Calculations on B20-type MnGe with GGA-PBE yield a net magnetic moment μ of 0.99 μB/atom. When it is measured, the saturation moment per atom is 1 μB (cubic B20 (FeSi type), ceramic, high-field magnetisation).
Calculations on the (110) surface of CsCl-type VFe (4.0 Å thick film) with r2SCAN+rVV10 (remark: doubtful) yield a net magnetic moment μ of 0.06 μB/atom.
Calculations on the (110) surface of α′-CoFe (7.9 Å thick film) with GGA-PBEsol yield a net magnetic moment μ of 2.23 μB/atom.
Calculations on MnFeCo2 (space group P4mm) with LDA (remark: doubtful) yield a net magnetic moment μ of 0.41 μB/atom.
With GGA-PBEsol, we obtain for NiCu (space group P-6m2) a net magnetic moment μ of 0.08 μB/atom.
Calculations on FeCo2Ni (space group Pmm2) with GGA-PBE yield a net magnetic moment μ of 1.55 μB/atom.
With GGA-PBE, we obtain for the (11-20) surface of CoCu (space group R-3m) (4.9 Å thick film) a net magnetic moment μ of 0.87 μB/atom.
With GGA-PBEsol, we obtain for LiVF4 (space group I4_1/a) a net magnetic moment μ of 0.33 μB/atom.
Calculations on the (110) surface of Fe2CoNi (space group Pmmm) (6.1 Å film) with r²SCAN yield a net magnetic moment μ of 2.04 μB/atom.
With GGA-PBEsol, we obtain for the (010) surface of FeNiB2 (space group Amm2) (7.1 Å thick film) a net magnetic moment μ of 0.30 μB/atom.
Calculations on the (100) surface of Co3Pd4 (space group C2/m) (10.5 Å film) with GGA-PBEsol yield a net magnetic moment μ of 1.02 μB/atom.
Calculations on a (111) film of Co (ca. 8 Å thick, outermost cobalt exchanged for ruthenium) with GGA-PBEsol yield a net magnetic moment μ of 0.53 μB/atom.